Calculated properties

formula, space group, case, theory, result, experimental value
Bi2Mg4O9, P-3c1, Li on Mg's site, "the study of a defect (r²SCAN, against HSE06's band edges, with one trapped carrier's self-interaction removed)", "defect's formation energy in mid-gap, under the growth that favours it 1.35 eV", -
tetragonal La2O, P4/mmm, -, r²SCAN+rVV10, net magnetic moment 0.00 μB per atom, -
orthorhombic V2O5 (vanadium pentoxide), Pnma, -, HSE06 hybrid DFT, computed least direct gap 3.73 eV, "V2O5 (Pmmn): smallest direct gap 2.3 eV (powder, diffuse reflectance)"
wurtzite zinc sulfide, -, fluorine interstitial, "r²SCAN, against HSE06's band edges", "defect's donor level, below the conduction-band bottom 3.00 eV; defect's acceptor level, above the valence-band top 0.44 eV; defect's deepest level, from the nearer band edge 0.44 eV", -